1. Zr₃Mo₃Si₂ [R32]: PET-OMAD-S (machine-learned potential) bulk modulus 164 GPa
2. orthorhombic tin selenide [Pnma]: PBE (remark: doubtful: it includes the strain energy of another functional's geometry) energy relative to the Cmcm structure -6.36 meV/atom
3. Mo₄GaTe₈ [F4̄3m]: PBEsol largest spin moment on one atom 0.179 μB
4. trigonal Te [P3121], +2% biaxial strain in the (0001) plane: r2SCAN lowest optical phonon at the zone centre (negative if imaginary) 78.82 cm⁻¹
5. Zr2TiC [P63/mmc]: SevenNet-0 (machine-learned potential) lowest optical phonon at the zone centre (negative if imaginary) 30.10 cm⁻¹
6. Sr2SnRuO6 [I4/m]: PBEsol volume 13 Å³ per atom
7. NbMoN2 [P-3m1], -1% uniaxial strain along [0001]: PBE volume 10 Å³ per atom
8. MnHfO₂Br₂ [Pmm2]: rev-vdW-DF2 longest distance from Mn to its first shell of neighbours 2.509 Å
9. ordered Sn₀.₂₅Si₀.₇₅ [P4̄m2], fixed GeSi₃ cell: LDA shear modulus (Hill average) 38.47 GPa, Young's modulus (Hill average) 104.8 GPa, elastic constant C11 193.5 GPa, elastic constant C12 83.23 GPa, elastic constant C13 106.5 GPa, elastic constant C33 164.6 GPa
10. cobalt arsenide [Pnma], +3% (001) biaxial strain, out-of-plane dimension fixed: PBE (remark: doubtful) energy relative to the unstrained cell 26.03 meV/atom
11. iron [Fm3̄m]: WC volume 10 Å³ per atom [lab value: volume = 11.58 Å³/atom (diffraction)]
12. RuRhAl2 [Fm-3m]: PBEsol density of states within about 0.2 eV of the Fermi level 0.289 states/eV per atom, mean Fermi velocity 8.038 10⁵ m/s, energy relative to the P2/m structure -4.64 meV/atom
13. Sc₂RuFeO₆ [Pmm2]: PBEsol net magnetic moment 0.3 μB per atom
14. ordered Sr₀.₅Ca₀.₅TiO₃ [P4/mmm]: LDA+U mean electron effective mass 0.61 electron masses
15. Li₂NbBiO₆ [R3], biaxial ε_∥ = +3%, (0001) plane: optB88-vdW volume 13 Å³ per atom
16. Hg₂ZnTe₃ [Imm2], biaxial ε_∥ = -0.75%, (010) plane: PET-OMAD-S+D3(BJ) (machine-learned potential) volume 31 Å³ per atom